DFT results

According to HSE06, Al2LaPt2Sc (space group P-3m1, No. 164) has a lowest optical-branch frequency at the BZ center (negative for an imaginary mode) of 65.21 cm-1.
According to rev-vdW-DF2, Hf2Si (space group I4/mcm) (+2% uniaxial strain along [110]) has a cell volume per atom of 18.8 A^3/atom.
At the BEEF-vdW level, F6LaSc (space group Fm-3m, No. 225) shows a cell volume per atom of 21.4 A^3/atom.
In experiments on Se2W (P63/mmc), the thermal conductivity is 40 W/(m K) (in the basal plane, 295 K, time-domain thermoreflectance) and the thermal conductivity is 2 W/(m K) (along c, bulk). At the rev-vdW-DF2 level, 2H-Se2W shows a lowest optical-branch frequency at the BZ center (negative for an imaginary mode) of 22.32 cm-1, a directionally averaged lattice thermal conductivity κ_L at 300 K of 34.45 W/m-K, a κ_ph(300 K) perpendicular to the c axis of 50.45 W/m-K, a c-axis component of the lattice thermal conductivity tensor at 300 K of 2.439 W/m-K and an average κ_L at 300 K (isotopically pure) of 36.95 W/m-K.
According to vdW-DF-cx, AuGeLa (space group P-6m2, No. 187) has a density of electronic states g(E) within roughly 0.2 eV on either side of the Fermi level of 0.656 states/eV per atom and a mean Fermi velocity ⟨v_F⟩ of 3.028 10⁵ m/s.
According to WC, Cd3PbSe4 (space group Cm, No. 8) (remark: doubtful: it includes the strain energy of another functional's geometry) has an E_form of -0.46 eV per atom.
At the SevenNet-l3i5 (machine-learned potential) level, Lu2O5Zr (space group C2/c, No. 15) shows an incompressibility of 156 GPa.
According to TASK, Al2Ag2Se3S (space group Cm) (at 2 GPa) has a calculated minimum direct band gap of 2.493 eV.
At the HSE06 level, PtIr2Cu3 (space group P-6m2) (remark: without LO-TO splitting) shows a top zone-centre optical mode of 228 cm-1.
At the PBEsol level, Nb3Ni (space group Pm-3n, No. 223) shows an incompressibility of 198 GPa.
At the PET-OMat-S (machine-learned potential) level, CdLiPSe4 (space group I-4, No. 82) shows a polycrystalline shear modulus in the Voigt-Reuss-Hill approximation of 4.57 GPa, a Hill-averaged Young's modulus of 12.77 GPa, a single-crystal elastic constant C11 of 29.25 GPa, a single-crystal elastic constant C12 of 12.88 GPa, a single-crystal elastic constant C13 of 18.34 GPa and a single-crystal elastic constant C33 of 26.30 GPa.
According to r2SCAN+SOC, HfTaWMo (space group Cmm2) (on the lattice of TiTaWMo) has a density of electronic states g(E) within roughly 0.2 eV on either side of the Fermi level of 0.877 states/eV per atom and a mean Fermi velocity ⟨v_F⟩ of 4.585 10⁵ m/s.
According to TPSSh, AlBiGaSb (space group Cc, No. 9) (remark: doubtful: it includes the strain energy of another functional's geometry) has an E_mix (ref. GaAlBi2 and GaAlSb2, both I-42d) of 6.159 meV per atom.
According to PET-OMAD-S (machine-learned potential), AgPtY2 (space group Fm-3m, No. 225) has a cell volume per atom of 21.4 A^3/atom.
At the r2SCAN level, NiCuAg3 (space group Cm) (at 8 GPa) shows a longest center-to-vertex distance in the Ni coordination polyhedron of 2.751 Å and a ΔV/V of -5.247 %.
At the PET-OMat-S+D3(BJ) (machine-learned potential) level, BCl (space group P4_2/nmc, No. 137) (at 1 GPa) shows a lowest optical-branch frequency at the BZ center (negative for an imaginary mode) of 60.55 cm-1.
At the HSE06 level, CaGeSiZn2 (space group Cmcm, No. 63) (remark: doubtful: the cell and its end members may not have kept one structure) shows an E_mix (ref. CaZn2Si2 and CaZn2Ge2, both I4/mmm) of 1.858 meV per atom.
According to MACE-MPA-0+D3(BJ) (machine-learned potential), Al2SSe (space group P3m1, No. 156) (remark: without LO-TO splitting) has a top zone-centre optical mode of 425 cm-1.
According to HSE06+BSE, CaGaInS4 (space group P4/nbm) has a refractive index at 589 nm including excitonic effects of 2.575.
At the r2SCAN level, Cd2MgTe5Zn2 (space group R3m, No. 160) shows a cell volume per atom of 32.2 A^3/atom.
At the HSE06 level, kesterite Cu2GeTe4Zn shows a calculated bandgap of 0.56 eV.
In the lab, unstrained O5Ta2 (Pmmm) shows a volume of 12.73 Å³/atom (diffraction). According to r2SCAN, O5Ta2 (space group C2/m, No. 12) (+2% biaxial strain in the (100) plane) has a cell volume per atom of 18.0 A^3/atom.
At the PET-OMAD-S (machine-learned potential) level, Al4GaP5 (space group I-4m2, No. 119) shows a single-crystal elastic constant C44 of 56.31 GPa, a Poisson's ratio (Voigt–Reuss–Hill average) of 0.276, a Vickers hardness (empirical model) of 6.518 GPa, a polycrystalline P-wave velocity of 7.178 km/s, a speed of sound (shear waves, polycrystal) of 3.993 km/s and a θ_D^el of 484.6 K.
At the r2SCAN level, Au2In2Se3Te (space group P1, No. 1) (remark: doubtful) shows a direction-averaged hole mass m_h (harmonic mean) of 0.526 m₀.